Simulation summary

- AgCuAl2O4 (P-6m2, hexagonal): r2SCAN+rVV10 calculated least direct gap 2.30 eV
- Sc4C3 (I-43d), (100) surface: r2SCAN+rVV10 work function 2.67 eV
- CaMg15B144N16 (R3m, rhombohedral): HSE06 calculated band gap 2.22 eV
- LiBaYTe3 (Cmcm, orthorhombic): HSE06 calculated least direct gap 1.78 eV, calculated band gap with spin-orbit coupling 1.29 eV
- Th4Pd15Zn (P4/mmm, tetragonal), Ni_i center: r2SCAN volume that one added Ni atom takes up 16.2 Å³, change of the cell's net moment with one Ni atom added 0.00 μB
- VNi8 (I4/mmm): PBEsol bulk modulus 237 GPa
- ZnInAsTe(0 1 0) (Pmn21, orthorhombic): r2SCAN+rVV10 surface energy 0.41 J/m2
- Ba24MnSi7O40 (I-4m2, tetragonal): r2SCAN0 formation energy -3.11 eV/atom
- PbZrO4 (P21, monoclinic): r2SCAN formation energy -2.32 eV/atom
- Cs2HfF6 (P-3m1): r2SCAN depth of the self-trapped hole's level 4.71 eV, hole self-trapping energy 1.89 eV
- SrAu2O4(1 0 1) (I41/a, tetragonal): r2SCAN (remark: may be polar) surface energy 1.54 J/m2
- BiMoO4 (Pnna, orthorhombic): HSE06 calculated band gap 0.25 eV
- BiAuO2 (R-3m, rhombohedral): DD-RSH-CAM with spin-orbit coupling calculated excess of the least direct gap over the band gap by DD-RSH-CAM 1.45 eV
- Zn2InPN4(0 1 0) (Pc, monoclinic): r2SCAN surface energy 1.50 J/m2
- Cu3NbO4 (I-42m): r2SCAN volume 12.3 Å³/atom
- Zr35Ga (P-6m2), no spin: r2SCAN formation energy -0.01 eV/atom
- delafossite CuTaN2(01-12) (R-3m, rhombohedral): band alignment (HSE06, as a correction to r2SCAN+rVV10) (remark: the crystal distorts in a learned potential) limiting barrier from GaAs by HSE06 -0.24 eV, barrier for holes from GaAs by HSE06 at the most stable face 0.31 eV, barrier for electrons from GaAs by HSE06 at the most stable face -0.24 eV
- ScIn(1 1 0) (P4/mmm, tetragonal): RPBE (remark: on (110), next to Sc) barrier to splitting gaseous H2 in RPBE 0.488 eV, transition-state energy for splitting H2 in RPBE 0.49 eV
- SrBi2O4 (C2/m, monoclinic), Sc_Sr center: a hydrogen-like model (on r2SCAN+rVV10's band mass) (remark: a hydrogen-like estimate) defect's donor level by HSE06, below the conduction-band bottom 0.03 eV, defect's deepest level by HSE06, from the nearer band edge 0.03 eV
- CrGeTe3 (R-3): r2SCAN+rVV10 largest atomic moment 3.20 μB, magnetisation 0.25 T, lead of parallel spins over the best other order 2 meV per magnetic atom [measured: ordered moment = 3 μB (layered van der Waals crystal, ferromagnetic, single crystal, for Cr, 10 K, magnetization), net moment = 0.6 μB/atom (roughly, at 2 K, by SQUID magnetometry, on a single crystal)]
- Mn3WO6 (R-3): r2SCAN+U (remark: the magnetic order is undecided) largest atomic moment 4.14 μB, magnetisation 0.49 T, lead of parallel spins over the best other order -13 meV per magnetic atom [measured: Mn3WO6 (Ni3TeO6-type, R3): ordered moment = 4.2 μB (for Mn, 5 K, neutron powder diffraction)]
- Sc2Ti2O7 (Fd-3m): evGW0 from r2SCAN least direct gap by evGW0 4.54 eV
- YPdIn5 (P4/mmm): r2SCAN elongation of the equilibrium shape 1, flatness of the equilibrium shape 1.002, mean surface energy of the equilibrium shape 0.72 J/m², formation energy of a 5 nm particle -0.375 eV per atom, sphericity of the equilibrium shape 0.93
- Sc4Se5S(1 0 0) (C2/m, monoclinic): r2SCAN+rVV10 surface energy 0.52 J/m2
- Rh2InGa(0 0 1) (P4/mmm, tetragonal): r2SCAN surface energy 1.46 J/m2
- YW15Rh48 (Fmm2, orthorhombic): PBEsol magnetic moment 0.00 μB/atom
- Sr3Ga2O6 (I4/mmm, tetragonal), F_i center: r2SCAN, against HSE06's band edges defect's deepest level, from the nearer band edge 0.51 eV, defect's acceptor level, above the valence-band top 0.51 eV
- CaLu2O4 (Pnma, orthorhombic): r2SCAN (remark: without LO-TO splitting) highest zone-center phonon 657 cm-1
- Cu16Cd7SnSi8Se24S8(0 0 1) (Cm, monoclinic): r2SCAN (remark: may be polar) surface energy 0.45 J/m2
- Fe3Co3Si2 (R3m, rhombohedral): r2SCAN spin polarisation of the current, negative for the minority spin 100 %, lowest plasma frequency of any direction 4.64 eV, highest plasma frequency of any direction 5.34 eV, resistivity times mean free path 15.1 10⁻¹⁶ Ω m², resistivity times mean free path, along the best axis 13.9 10⁻¹⁶ Ω m², resistivity times mean free path, along the worst axis 18.1 10⁻¹⁶ Ω m²
- BeSnAsP(3 1 -1) (Cc, monoclinic): r2SCAN surface energy 0.93 J/m2
- CaIrB (Pnma, orthorhombic): r2SCAN shear modulus 20 GPa, Young's modulus 55 GPa